Calculated properties

Compound & Symmetry & Case & Functional & Remark & Result & experiment \\
\hline
Be₂RaP₂ (100) surface & I4/mmm & 7.5 Å film & GGA-PBEsol & - & calculated bandgap 0.22 eV & - \\
CrSc₂H₆ (111) surface & Fm3̄m & 3.7 Å film & HSE & - & ionization potential 3.46 eV & - \\
Al₂GaB₂N₅ (010) surface & Imm2 & 14.3 Å film & r²SCAN+SOC & - & calculated lowest direct band-gap energy E_dir 2.433 eV & - \\
GaSc₃ & - & (101̄0) thin film, about 11 Å thick, with Mg for the outermost Sc & HSE12s & - & calculated bandgap 0.00 eV & - \\
ordered NaInAs₀.₂₅P₀.₇₅ & P1 & - & HSE & - & Voigt–Reuss–Hill shear modulus 16.52 GPa; Hill Young's modulus E_H 42.67 GPa; excess enthalpy over a mechanical mixture of C2/m NaInP and C2/m NaInAs 1.219 meV atom⁻¹; Hill-averaged Poisson ratio 0.291; polycrystalline longitudinal sound velocity 3.807 km s⁻¹; S-wave velocity of the polycrystalline material 2.066 km s⁻¹ & - \\
Cu₂Ge₃O₈ (110) surface & C2/m & 9.7 Å film & GGA-PBEsol & not the ground state; doubtful: two programs disagree under PBEsol & maximum atom-resolved spin moment 0.621 μ_B & - \\
TaBiO₄ & P1̄ & - & r²SCANh & - & calculated width of the largest electronic gap close to E_F 4.152 eV; calculated energy gap between occupied and unoccupied states 4.152 eV & band gap = 2.77 eV (powder, UV-visible diffuse reflectance) \\
Sn₂Ca₆O (111) surface & Fm3̄m & 5.6 Å film & r²SCAN & - & γ_surf 0.86 J m⁻² & - \\
InAl3P2As2 & P-4m2 & - & mTASK & - & calculated width of the largest electronic gap close to E_F 2.478 eV; calculated energy gap between occupied and unoccupied states 2.478 eV & - \\
NiRhInCo₅ & Pm & - & HSE12s & doubtful: it includes the strain energy of another functional's geometry & excess enthalpy over a mechanical mixture of R3m Co₅In₂Ni and R3m Co₅Rh₂Ni -136.1 meV atom⁻¹ & - \\
Sn3GeSi2 & I-4m2 & neutral Ge vacancy, 30-atom cell, from the pure elements & LDA & doubtful: it includes the strain energy of another functional's geometry & ΔE_f 2.32 eV & - \\
ordered Mg₀.₂₅Cd₀.₇₅S₀.₂₅Te₀.₇₅ & P3m1 & - & optB86b-vdW & - & hole conductivity effective mass (directional harmonic mean) 0.227 m0 & - \\